Simulation summary

PBE+D3(BJ) predicts that ZrCl4 (P2/c) (-4.5% uniaxial strain along [010]) (remark: doubtful) has a hole conductivity effective mass (directional harmonic mean) of 1.698 mₑ.

PET-MAD-S 1.6 (machine-learned potential) gives rhombohedral Al1 In1 O4 Zn1 (R3m) (remark: without LO-TO splitting) an ω_max(Γ) of 775 1/cm.

B3LYP gives Si3Ge2Sn (P3m1) (+1% biaxial strain in the (0001) plane) a calculated Eg^dir of 1.317 eV.

LDA gives vacancy-ordered double perovskite Cs2PbCl6 (P = 3 GPa) a cell volume per atom of 25.6 Å^3/atom. Experimentally, Cs2PbCl6 (Fm-3m) at ambient pressure has a volume of 31.38 Å³/atom (diffraction).

GW (G0W0 from PBE) gives RbAu3Se2 (P-3m1) (+0.75% uniaxial strain along [0001]) a calculated Eg^dir of 2.632 eV.

PET-OMat-S (machine-learned potential) gives monoclinic B1 Ga3 In4 N8 (Pm) a cell volume per atom of 13.0 Å^3/atom.

GGA-PBEsol predicts that trigonal Co2 Mn1 (P-3m1) (+1% uniaxial strain parallel to [1-100]) has a density of electronic states g(E) within roughly 0.2 eV on either side of the Fermi level of 1.565 states/eV per atom, an average electron speed at the Fermi level of 2.812 10⁵ m/s, an energy relative to the unstrained structure of 1.320 meV/atom and a uniaxial tensile stress (negative in compression) of 4.289 GPa.

GGA-PBEsol predicts that monoclinic Ge1 Ni1 Pt1 Si1 (P21/m) has a ρ_calc of 10.45 g cm⁻³, a mean nearest-neighbour distance of 2.361 angstrom, a lattice parameter a of 5.308 angstrom, a unit-cell parameter b of 3.543 angstrom, a unit-cell edge length c of 5.992 angstrom and an angle between the a and c axes of the conventional cell of 90.12 °.